r²SCAN+D3 gives Pt a total magnetic moment per atom of 0.0 μB/atom.

vdW-DF-cx gives HfB2O5 in P21/c a bulk modulus B0 of 232 GPa. Experimentally, it has a bulk modulus of 223 GPa (single crystal, synchrotron single-crystal X-ray diffraction in a diamond anvil cell).